Calculated properties

MnHfF6 [P-1] | vdW-DF2 | magnetization M: 0.00 μB/atom
cubic MnCo3 [Pm-3m] | DFT (PBEsol) | magnetization M: 0.34 μB/atom; vs measured: Co0.75Mn0.25 (alloy, Fm-3m): saturation moment per atom 0.5 μB (magnetisation)
hexagonal FeGeN2 [P6_3/mmc] | DFT (PBEsol) | magnetization M: 0.43 μB/atom
rhombohedral RbCrSe2 [R3m] | revTPSS | magnetization M: 0.75 μB/atom
La6IrO12 [R-3] | PBEsol+SOC | magnetization M: 0.14 μB/atom
hexagonal CePdAs [P6_3/mmc] | PBEsol+SOC | magnetization M: 0.32 μB/atom
tetragonal Rb2MoCl4Br2 [I4/mmm] | AM05 | magnetization M: 0.22 μB/atom
cubic CeAu2Al [Fm-3m] | r2SCAN meta-GGA | magnetization M: 0.24 μB/atom
hexagonal LaGdCo6B4 [P6/mmm] | HISS | magnetization M: 0.80 μB/atom
cubic Ni2SnO4 [Fd-3m] | DFT (PBEsol) (remark: not the ground state) | magnetization M: 0.57 μB/atom
tetragonal Fr2RhF5 [P4/mmm], -3% biaxial strain in the (001) plane, other dimensions held | r2SCAN meta-GGA | magnetization M: 0.00 μB/atom
orthorhombic CrPd2Zn [Fmmm] | DFT-LDA | magnetization M: 0.00 μB/atom
monoclinic Mn2Fe2PdPt [P2/m] | PBEsol+SOC (remark: not the ground state) | magnetization M: 2.21 μB/atom
L12 VPt3 | MN15-L (remark: doubtful) | magnetization M: 0.36 μB/atom; vs measured: saturation moment per atom 0.025 μB (4.2 K, high-field magnetization to 150 kOe)
VCu3 [Pm-3m] | rVV10 | magnetization M: 0.75 μB/atom
tetragonal CrFe2Pd2 [I4/mmm], at 3 GPa | r2SCAN meta-GGA (remark: doubtful) | magnetization M: 0.60 μB/atom
ZrTaFeAl3 [R3m] | rMS-RPBEl | magnetization M: 0.36 μB/atom
trigonal Fe7Al2 [P-3m1], at 9 GPa | r2SCAN+rVV10 | magnetization M: 1.85 μB/atom
hexagonal VSTe [P-6m2] | DFT-LDA | magnetization M: 0.18 μB/atom
tetragonal TaFePtPd [I-4m2], -2% biaxial strain in the (001) plane | MS1 | magnetization M: 0.50 μB/atom
trigonal BaCoAsO6 [P312] | HISS | magnetization M: 0.22 μB/atom
monoclinic Cu2NiSiO4 [P2/m], +1.6% uniaxial strain along [001], other dimensions held | LAK | magnetization M: 0.25 μB/atom
La2TiTe [R-3m], on the lattice of La2IrTe | v2-sregTM | magnetization M: 0.55 μB/atom
rhombohedral V2CoC [R3m], on the lattice of V2IrC | r2SCAN meta-GGA (remark: doubtful) | magnetization M: 0.21 μB/atom